## CaPbTi2O6 [R3]
hybrid DFT (HSE06) results
calculated bandgap energy: 3.53 eV

## tetragonal Al2GeTe [I-42d]
r2SCAN+rVV10 results
ρ: 3.98 g cm⁻³
energy relative to competing phases: -1 meV atom⁻¹
cohesive energy: 3.76 eV/atom

## hexagonal Sr3TlN [P6_3/mmc], (30-31) face
r2SCAN+rVV10 results
specific surface energy: 0.66 J/m2

## orthorhombic Na2VO3 [Pnma]
r2SCAN+U results
volume: 12.1 Å³ per atom

## Chevrel-phase SrMo6Se8
DFT (r2SCAN) results
volume: 21.8 Å³ per atom

## cubic Ti3PtN [Pm-3m]
DFT (r2SCAN) results
ρ: 8.62 g cm⁻³
energy relative to competing phases: 18 meV atom⁻¹
cohesive energy: 6.24 eV/atom
electronic density of states at the Fermi level N(EF): 0.45 per eV per atom

## monoclinic Ca3SiBr2 [C2/m]
the RPA on formation and cohesion (on r2SCAN's orbitals) results
RPA formation energy: -1.33 eV/atom
cohesive energy in the random-phase approximation: 3.25 eV/atom

## tetragonal Be4Te3Se [I-42m]
DFT (r2SCAN) results
volume: 21.2 Å³ per atom

## Mn6FeCo5 [Immm]
DFT (r2SCAN) results
magnetic moment per atom: 1.92 μB per atom

## CdGeO3 ilmenite [R-3]
DFT (r2SCAN) results
volume: 11.3 Å³ per atom
observed: CdGeO3 (C2/c): volume = 12.98 Å³/atom (diffraction)

## rock-salt BaPo, (100) face
r2SCAN+rVV10 results
ionisation energy: 4.39 eV

## wurtzite AlN
hybrid DFT (HSE06) results
calculated Eg^dir: 5.62 eV
observed: band gap = 6.02 eV